{"formula": "MoSTe", "sg": "R3m", "xc": "HSEsol", "calculated E_gap [eV]": 0.75}
{"formula": "CdSeO₃", "sg": "Pnma", "xc": "HSE06@PBE", "calculated E_gap [eV]": 4.59}
{"formula": "2H-MoTe2", "sg": "P63/mmc", "xc": "LDA", "calculated E_gap [eV]": 0.65, "measured": "band gap = 1.0 eV (2H)"}
{"formula": "CuAu-I GaAlAs₂", "xc": "HSE06@PBE", "calculated E_gap [eV]": 1.55}
{"formula": "InTe", "sg": "C2/m", "case": "+0.75% (001) biaxial strain", "xc": "HSE06@PBE", "remark": "doubtful: the step to a band edge, which was taken from another method's bands, may not hold here", "calculated E_gap [eV]": 0.46, "measured": "unstrained InTe (I4/mcm): band gap = 0.22 eV (polycrystal, optical absorption)"}
{"formula": "Zn₂SnSiO₆", "sg": "R3", "case": "(0001) biaxial strain, ε∥ = +2.4%, ε⊥ = 0", "xc": "PBE0@PBE", "calculated E_gap [eV]": 4.55}
{"formula": "Ba₂TiSnO₆", "sg": "P4/mmm", "xc": "PBE", "calculated E_gap [eV]": 1.86}
{"formula": "LaCu₂Si", "sg": "R-3m", "xc": "PBEsol", "calculated E_gap [eV]": 0.00}
{"formula": "TeI", "case": "two-dimensional crystal, biaxial in-plane strain ε = +0.75%", "xc": "HSE06@PBE", "calculated E_gap [eV]": 1.52}
{"formula": "L12 ZrIr₃", "sg": "Pm-3m", "xc": "r²SCAN+SOC", "calculated E_gap [eV]": 0.00}
{"formula": "Cd₂SSe", "sg": "P3m1", "case": "uniaxially strained by +1.5% along [0001]", "xc": "MS2", "calculated E_gap [eV]": 0.95}
{"formula": "Y₂O₃", "sg": "R-3c", "xc": "PBE", "calculated E_gap [eV]": 4.50, "measured": "Y2O3 (bixbyite, Ia-3): band gap = 5.5 eV"}
{"formula": "AlB₅P₆", "sg": "P-62m", "xc": "PBE0@PBE", "calculated E_gap [eV]": 1.44}
{"formula": "SnTe", "sg": "R3m", "xc": "HSEsol", "remark": "doubtful: the step to a band edge, which was taken from another method's bands, may not hold here", "calculated E_gap [eV]": 0.00, "measured": "SnTe (Fm-3m): band gap = 0.18 eV"}
{"formula": "15R-SiC", "sg": "R3m", "xc": "PW91", "calculated E_gap [eV]": 0.00, "measured": "band gap = 3.0 eV (15R, indirect)"}
{"formula": "AuSbZr₂O₆", "sg": "P4/mmm", "xc": "PBEsol", "calculated E_gap [eV]": 0.00}